First-principles data

crystal; space group; case; method; remark; result; observed
In3AlN4; Pm; -2% uniaxial strain along [100]; r²SCAN; -; "hole effective mass (harmonic mean over directions) 0.310 m_0; E_strain 4.008 meV per atom; uniaxial stress (+ tensile, − compressive) -4.282 GPa"; -
tetragonal ZnSnO2; P4mm; -; LDA (VWN); doubtful; me* 0.33 m_0; -
Zn6SSe3Te2; P3m1; -; PET-OMat-S+D3(BJ) (machine-learned potential); without LO-TO splitting; highest-frequency Γ mode without LO–TO splitting 315 cm-1; -
BaZnAsF; P4/nmm; -; PET-OMAD-S+D3(BJ) (machine-learned potential); -; mean atomic volume 20.0 Å^3/atom; -
hexagonal silicon diselenide; P6_3/mmc; -; PBE+D3(BJ); doubtful; N(E) within ~0.2 eV of EF 0.412 states/eV per atom; -
cubic perovskite potassium tin iodide; -; at 2 GPa; LDA; -; mean atomic volume 41.1 Å^3/atom; -
Y6NiI10; P-1; +0.75% uniaxial strain along [001]; PET-OMat-S (machine-learned potential); -; mean atomic volume 38.7 Å^3/atom; unstrained Y6NiI10 (P-1): volume = 36.06 Å³/atom (293 K, diffraction)
tetragonal SnGeO2; P4/nmm; +3% uniaxial strain along [110]; rev-vdW-DF2; -; "lattice constant a 3.787 Å; c 9.142 Å; density ρ 5.659 g/cm^3; mean nearest-neighbour (NN) spacing 2.180 Å; minimum first-shell distance around Sn 2.233 Å; distance from Sn to its farthest first-shell neighbor 2.233 Å"; -
Pd2SnGe; Pmn21; -2% uniaxial strain along [100]; r²SCAN; -; "lattice constant a 3.557 Å; lattice constant b 6.222 Å; c 6.407 Å; density ρ 9.467 g/cm^3; mean nearest-neighbour (NN) spacing 2.581 Å; minimum first-shell distance around Sn 2.687 Å"; -
NiAg; R-3m; -; EAM (force field); -; "Hill-averaged shear modulus GH 37.02 GPa; Young's modulus E in the Hill approximation 101.2 GPa; elastic stiffness coefficient c11 189.7 GPa; elastic stiffness coefficient c12 100.6 GPa; elastic stiffness coefficient c13 90.73 GPa; elastic stiffness coefficient c33 200.2 GPa"; -
rhombohedral HfZrC2; R-3m; +2% biaxial strain in the (0001) plane; GGA-PBE; without LO-TO splitting; highest-frequency Γ mode without LO–TO splitting 655 cm-1; -
monoclinic InGaAlP3; Cm; -; r²SCAN; -; me* 0.37 m_0; -
orthorhombic HfZr2GeO8; Amm2; -; GGA-PBEsol; -; me* 0.60 m_0; -
monoclinic Hg5Se2Te3; Cm; -; GGA-PBE; -; mean atomic volume 34.3 Å^3/atom; -
wurtzite cadmium selenide; P6_3mc; -; PBE+D3(BJ); -; theoretical VBM–CBM gap 0.60 eV; band gap = 1.74 eV (hexagonal)
trigonal HfNbCN; P3m1; -; PET-OMat-S (machine-learned potential); -; "elastic stiffness coefficient c44 94.06 GPa; VRH Poisson's ratio 0.274; longitudinal sound velocity vl (polycrystalline) 6.354 km s⁻¹; transverse acoustic velocity vT in polycrystalline form 3.548 km s⁻¹; elastic-constant Debye temperature TD 519.5 K"; -